Calculated properties

Crystal; Space group; System; Theory; Remark; Result; experiment
Ti3Ni3Ge2Si; P-6; -; DFT (PBE); -; volume per atom 14 Å3/atom; -
VO2; -; sheet, on the lattice of NbO2; DFT (PBEsol); -; "mean nearest-neighbour (NN) spacing 2.024 angstrom; out-of-plane distance between the outermost atoms 2.192 angstrom; average distance from the V site to its 6 nearest neighbors 2.024 angstrom"; -
Li2NbBiO6; R3; +3% biaxial strain in the (0001) plane; DFT (PBEsol); doubtful; directionally averaged hole effective mass (harmonic mean) 3.266 m0; -
MnS; Cmc21; uniaxially strained by +1% along [001]; r2SCAN+rVV10; -; magnetization M 0.0 μ_B/atom; -
GeSi2N4; P21/m; (001) biaxial strain, ε_∥ = -3.6%, ε_⊥ = 0; GFN1-xTB (tight binding); -; "E_strained − E_unstrained 40.97 meV/atom; mean biaxial stress (tension positive) -16.59 GPa"; -
HfZrO4; P-4m2; +2% uniaxial strain along [110]; DFT (PBEsol); -; "lowest zone-centre optic mode frequency (negative when imaginary) 70.96 cm⁻¹; direction-averaged optical dielectric constant 5.377"; -
TiBiFe2O6; R3; -; DFT (PBE); -; "electronic density of states near the Fermi level (within about 0.2 eV) 0.742 states/eV per atom; spin polarisation near the Fermi level 23.44 %; maximum atom-resolved spin moment 3.377 Bohr magnetons"; -
Cu3TaTe4; P-43m; -; DFT (PBE); -; volume per atom 27 Å3/atom; -
GeSi2O6; C222; (010) in-plane biaxial strain of +0.8%; PET-OMAD-S (machine-learned potential); -; volume per atom 15 Å3/atom; -
La2Co2AlAs; P4mm; -; DFT (PBE); -; magnetization M 0.1 μ_B/atom; -
ordered Sn0.5Si0.5O2; I41/amd; -; PW91; -; calculated electronic band gap 1.5 eV; -
VWMoSi6; Fmm2; +6.75% shear deformation between [100] and [010]; AM05; -; electronic density of states near the Fermi level (within about 0.2 eV) 0.345 states/eV per atom; -
NbMoN2; Pmm2; -; PET-OMat-S (machine-learned potential); without LO-TO splitting; maximum zone-center phonon frequency (no LO-TO splitting) 600 cm⁻¹; -
RhNiAl2; P4/mmm; -; PET-OMat-S (machine-learned potential); -; lowest zone-centre optic mode frequency (negative when imaginary) 146.6 cm⁻¹; -
CrB-type CuZr; -; (100) in-plane biaxial strain of -3%; DFT (PBEsol); -; "electronic density of states near the Fermi level (within about 0.2 eV) 1.013 states/eV per atom; Fermi velocity averaged over the Fermi surface 2.507 10⁵ m/s; E_strained − E_unstrained 17.40 meV/atom; mean biaxial stress (tension positive) -4.856 GPa"; -
Mn2AuZn; P4/mmm; -; SevenNet-0 (machine-learned potential); not the ground state; lowest zone-centre optic mode frequency (negative when imaginary) 100.5 cm⁻¹; -
BaHgGeSe4; Ama2; -; DFT (PBEsol); -; calculated electronic band gap 1.3 eV; band gap 2.49 eV (orthorhombic)
I-AuBr; I41/amd; +1.2% shear deformation between [001] and [100]; r2SCAN+D3(BJ); -; m_e* 0.20 m0; -
CsO; Immm; at 4 gigapascals; DFT (PBE); -; volume per atom 24 Å3/atom; CsO (Immm) at ambient pressure: volume 26.11 Å³/atom (diffraction)
Zn2SnGeO6; R3; -; SevenNet-l3i5 (machine-learned potential); -; elastic modulus C44 71.87 GPa; -
face-centered cubic Ir; -; -; PET-MAD-S 1.6 (machine-learned potential); -; "polycrystalline longitudinal elastic wave velocity v_l 4.797 km s⁻¹; transverse sound velocity v_t of the polycrystalline aggregate 2.845 km s⁻¹; Debye temperature Θ_D from the average sound velocity 386.6 K"; longitudinal speed of sound 5.32 km/s (polycrystal), transverse speed of sound 3050 m/s (fcc), Debye temperature 420 K (calorimetric, limit T to 0 K)
MgZnO2; P3m1; -; DFT (PBEsol); -; bulk modulus 133 GPa; -
Cd3S2Se; C2/m; (001) in-plane biaxial strain of -1.2%; PET-MAD-S 1.6 (machine-learned potential); -; volume per atom 21 Å3/atom; -
cubic perovskite KZnF3; -; uniaxially strained by -0.8% along [001]; DFT (PBE); -; calculated electronic band gap 3.7 eV; -